Calculated properties

SiC in P3m1, no. 156, point defect N(C) (site 4 of 5), on 1 of 20 sublattice sites
functional: HSEsol
remark: doubtful
net spin moment of the cell: 0.500 μB
largest spin moment on one atom: 0.007 μB

SnGeS4, point defect Al(Ge) in a sheet, x_Al = 25%
functional: PBE+D3(BJ)
work function: 6.53 eV

Ga2AlPAs2 in P3m1, (11-20) surface, 8.0 Å film
functional: PET-OMAD-S (machine-learned potential)
surface energy: 0.74 J/m2

In3P2Sb(11-20) slab in P3m1, no. 156, slab thickness = 6.5 Å
functional: revPBE
ionization energy: 4.82 eV

PdPtSe4(010) slab in P2_1/c, no. 14, slab thickness = 11.8 Å
functional: GGA-PBEsol
remark: doubtful: the gap is so narrow that the bands may be crossed or inverted
calculated band gap: 0.10 eV

HfSSe in P-3m1, sheet, 4 layers
functional: PBE+D3(BJ)
cleavage energy: 0.45 J/m2

TaNbP2 in Pc, (010) surface, 14.1 Å film
functional: GGA-PBEsol
work function: 4.07 eV

BaSr3Cu2O6 in C2, Li substituting for Cu (site 1 of 2), 25% Li
functional: WC
density of states within about 0.4 eV of the Fermi level: 0.129 states/eV per atom

GaAl5NP2As3 in Cm, no. 8
functional: LDA
energy of mixing from Ga6NP2As3 and Al6NP2As3 in the Cm structure: 29.05 meV/atom

3R-WS2
functional: PBE+D3(BJ)
hole mass (harmonic mean over directions): 0.625 m_e
expt.: WS2 (single layer, P63/mmc): hole mass 0.39 m_e (monolayer, film, 300 K, parabolic fit of ARPES bands)

MoNb(110) slab in Pm-3m, no. 221, slab thickness = 6.8 Å
functional: RPBE
density of states within about 0.2 eV of the Fermi level: 1.169 states/eV per atom

Ge2Si(100) slab in I-4m2, no. 119, H-terminated 4.0 Å slab
functional: GGA-PBE
distance between the film's outermost nuclei other than H: 1.967 Å
shortest distance between two atoms other than H: 2.401 Å

Cd2Pb3SeTe4 in R-3m, no. 166
functional: MACE-MPA-0 (machine-learned potential)
shear modulus (Hill average): 15.85 GPa
Young's modulus (Hill average): 42.26 GPa
elastic constant C11: 61.78 GPa
elastic constant C12: 34.16 GPa
elastic constant C13: 31.37 GPa
elastic constant C33: 63.79 GPa

Ag, (0001) surface slab, approximately 10 Å thick, with Au on the outermost Ag sites
functional: RPBE+D3+SOC
remark: doubtful
density of states within about 0.2 eV of the Fermi level: 0.286 states/eV per atom

Al9Fe2Ba in P6/mmm, no. 191, point defect Cr(Fe), on 1 of 4 sublattice sites
functional: GGA-PBEsol
density of states within about 0.4 eV of the Fermi level: 0.519 states/eV per atom
spin polarisation near the Fermi level: -20.35 %
net spin moment of the cell: 3.309 μB
largest spin moment on one atom: 1.613 μB

Ag4BrClI2 in I4mm, sheet, 2 layers
functional: PBE+D3(BJ)
mean distance to the nearest neighbour: 2.741 Å
height between the outermost atoms: 9.503 Å
mean spacing of the layers: 5.818 Å

beta-TaNO(010) slab, slab thickness = 5.1 Å
functional: GGA-PBE
electron affinity: 2.64 eV

ZnGePAs(11-20) slab in R3m, no. 160, slab thickness = 7.8 Å
functional: PBE+D3
ionization energy: 5.01 eV

Cd5S2Se2Te(100) slab in I-4m2, no. 119, slab thickness = 8.6 Å
functional: GGA-PBEsol
electron affinity: 4.31 eV

Ga2Al3As2Sb3 in Cm
functional: GGA-PBE
mean distance from Sb to its 4 nearest neighbours: 2.673 Å

Ag3PS4 in Pmn21
functional: MACE-MPA-0 (machine-learned potential)
energy of formation: -0.19 eV/atom

Cd4TeS3 in P-43m, no. 215
functional: GGA-PBEsol
elastic Debye temperature: 198.2 K

rutile HfO2
functional: HSE
calculated band gap: 5.63 eV
expt.: HfO2 (monoclinic, P21/c): band gap 5.7 eV

alpha-VSO5 in P4/n, neutral H interstitial, 28-atom cell
functional: HSE
remark: doubtful
calculated widest gap near the Fermi level: 2.663 eV